Ge₃Si₂ [#160], (100) plane strained biaxially by -1.5%
functional: GFN1-xTB (tight binding)
average volume per atom: 22.9 Å³/atom

calcite-type GaBO₃
functional: r2SCAN
average volume per atom: 8.6 Å³/atom
experimental value: volume 8.53 Å³/atom (100 K, diffraction)

anatase-type SnO2 [I41/amd], at 9 GPa
functional: PET-OMAD-S (machine-learned potential)
average volume per atom: 13.0 Å³/atom
experimental value: SnO2 (P42/mnm) at ambient pressure: volume 11.91 Å³/atom (diffraction)

Fe [#139], (001) plane strained biaxially by +1%
functional: MACE-MPA-0 (machine-learned potential)
average volume per atom: 10.4 Å³/atom
experimental value: unstrained Fe (Im-3m): volume 11.77 Å³/atom (300 K, diffraction)